First-principles data

HSE03 predicts that a (001) slab of As2CaPd (Cmcm) (thickness t = 4.6 Å) has a calculated band gap of 0.00 eV.
PBEsol+DMFT gives a (001) slab of CN2Ti2V (I4/mmm) (thickness t = 12.7 Å) a calculated band gap of 0.00 eV.
r2SCAN+D3(BJ) gives a sheet of WMoS4 (Cmm2) (4 layers) a calculated band gap of 1.18 eV. Measurements on WMoS4 (alloy, P63/mmc) find a band gap of 2.2 eV (1 layer, 300 K, scanning tunnelling spectroscopy).
DFT-r2SCAN predicts that the (100) surface of Ca2CrN3 (P-1) (4.7 Å film) has a calculated band gap of 0.91 eV.
DFT-HSE06 predicts that a (010) slab of As5La6P (C2/m) (thickness t = 6.5 Å) has a calculated band gap of 0.00 eV.
HSEsol predicts that the (010) surface of ScAgTe2O8 (Cmmm) (7.1 Å film) has a calculated band gap of 1.04 eV.
AM05 predicts that BiPd2 (Cmc21) has a calculated band gap of 0.00 eV. When BiPd2 (phase not stated) is measured, the band gap is 0 eV (a metal, no gap).
DFT-HSE06 gives the (010) surface of WAs2 (Cmc21) (5.9 Å film) a calculated band gap of 0.00 eV.
DFT-HSE06 predicts that a (10-10) slab of Co2Ga2Ge (P-3m1) (thickness t = 6.8 Å) has a calculated band gap of 0.00 eV.
PBEsol+SOC gives a (11-20) slab of CoNi3 (R-3m) (thickness t = 3.7 Å) a calculated band gap of 0.00 eV.
DSH predicts that Al3As4B (Cm) has a calculated band gap of 1.58 eV.
PBEsol+D3(BJ) predicts that a freestanding sheet of Al2H4O9Si2 (P1) (2-layer slab) has a calculated band gap of 1.91 eV.
DFT-r2SCAN predicts that a slab model of the (010) surface of Ru2Si (around 8 angstroms thick, outermost ruthenium swapped out for palladium) has a calculated band gap of 0.00 eV.
DFT-HSE06 gives the (110) surface of V2Sn (I4/mmm) (9.1 Å film) a calculated band gap of 0.00 eV.
DFT-r2SCAN gives C4CdInZn2Zr8 (Imm2) a calculated band gap of 0.00 eV.
HSE03 gives a (110) slab of InLaMgSr (F-43m) (thickness t = 5.6 Å) a calculated band gap of 0.00 eV.
DFT-HSE06 predicts that a (100) slab of Ga4LaTi2 (I4/mmm) (thickness t = 13.7 Å) has a calculated band gap of 0.00 eV.
r2SCAN+SOC predicts that a (100) slab of Ga3LaPt (I4mm) (thickness t = 4.3 Å) has a calculated band gap of 0.00 eV.
DFT-r2SCAN gives AsO3Sr (C2/m) a calculated band gap of 0.85 eV.
DFT-HSE06 gives a (10-10) slab of CdPb2Te3 (P-3m1) (thickness t = 11.6 Å) a calculated band gap of 1.04 eV.
PBEsol+D3(BJ) predicts that Ba8Br8GeSi (P-1) has a calculated band gap of 0.41 eV.
DFT-PBEsol gives Mn3Ni (P63/mmc) a calculated band gap of 0.00 eV.
DFT-HSE06 gives Co2IrRhZr4 (Amm2) a calculated band gap of 0.00 eV.
DFT-HSE06 gives a (110) slab of Ir2Lu5 (C2/c) (thickness t = 11.6 Å) a calculated band gap of 0.00 eV.
DFT-HSE06 gives a (11-20) slab of C4Hf2TiW (R3m) (thickness t = 7.9 Å) a calculated band gap of 0.00 eV.
HSE06+D3(BJ) gives a sheet of HfTeHI (R3m) (1 layer) a calculated band gap of 2.45 eV.
r2SCAN+SOC gives a (110) slab of Heusler GaNi2Zr (thickness t = 10.7 Å) a calculated band gap of 0.00 eV. In experiments on bulk GaNi2Zr (Fm-3m), the band gap is 0 eV (a metal, no gap).
DFT-PBEsol predicts that HfGeO4 (I41/a) has a calculated band gap of 4.21 eV.
LDA (VWN) predicts that a freestanding sheet of ordered GaTe0.5S0.5 (C2/m) (1 monolayer) has a calculated band gap of 1.22 eV.
DFT-PBEsol gives a (110) slab of Al2NiTa (P4/mmm) (thickness t = 4.0 Å) a calculated band gap of 0.00 eV.
HISS gives the (100) surface of Na2MgSnSe4 (I-4) (17.2 Å film) a calculated band gap of 2.97 eV.
DFT-HSE06 predicts that a (110) slab of Si4Y3Zn2 (C2/m) (thickness t = 11.3 Å) has a calculated band gap of 0.00 eV.